{"compound": "Y3CrB7", "space_group": "Cmcm", "method": "PBE", "atomic volume [Å³/atom]": 11.6}
{"compound": "Fe2CoNi", "space_group": "P4/mmm", "system": "+1% uniaxial strain parallel to [001]", "method": "PBEsol", "atomic volume [Å³/atom]": 11.0}
{"compound": "Pt2S2SeTe", "space_group": "C2/m", "system": "+0.5% uniaxial strain parallel to [010]", "method": "rev-vdW-DF2", "atomic volume [Å³/atom]": 21.3}
{"compound": "CrSe2", "space_group": "P-3m1", "system": "(0001) plane strained biaxially by +1.5%", "method": "rev-vdW-DF2", "atomic volume [Å³/atom]": 20.1}
{"compound": "MgZnGe2O6", "space_group": "C2/c", "method": "r2SCAN", "atomic volume [Å³/atom]": 11.0}
{"compound": "B11 TiAg", "method": "PBE", "atomic volume [Å³/atom]": 17.2, "lab value": "TiAg (P4/mmm): volume = 17.17 Å³/atom (diffraction)"}
{"compound": "ZrWMnOs", "space_group": "I-4m2", "method": "PBE", "atomic volume [Å³/atom]": 15.7}
{"compound": "Zn2SSe", "space_group": "Pmn2_1", "system": "(010) plane strained biaxially by +1.6%", "method": "Stillinger-Weber (force field)", "atomic volume [Å³/atom]": 21.8}